Computed values

r2SCAN+D3(BJ) predicts that a sheet of Sn2PtS5Se (Cm) (1 layer) has an enthalpy of formation of -0.50 eV/atom.
DFT (PBEsol) predicts that B4 Ca1 Sc1 (P6/mmm) has an enthalpy of formation of -0.54 eV/atom.
r2SCAN meta-GGA gives Zr6MnBi2 (P-62m) (remark: doubtful) an enthalpy of formation of -0.35 eV/atom.
SevenNet-0 (machine-learned potential) gives In3 Ni2 (P-3m1) an enthalpy of formation of -0.16 eV/atom. Experimentally, it has a formation enthalpy of -104 kJ/mol (at 298 K).
DFT (PBEsol) predicts that As4 Ga2 Sr3 (C2/m) has an enthalpy of formation of -0.82 eV/atom.
HSE06 hybrid DFT predicts that Fe4 Ni1 Pt5 (P4/mmm) (remark: doubtful: it includes the strain energy of another functional's geometry) has an enthalpy of formation of -0.46 eV/atom.
r2SCAN meta-GGA predicts that RhAsS (P213) has an enthalpy of formation of -0.75 eV/atom.
vdW-DF-C09 gives a two-dimensional (2D) nanosheet of S10 Ta2 W3 (Cm) (1-layer) (remark: doubtful: it includes the strain energy of another functional's geometry) an enthalpy of formation of -1.05 eV/atom.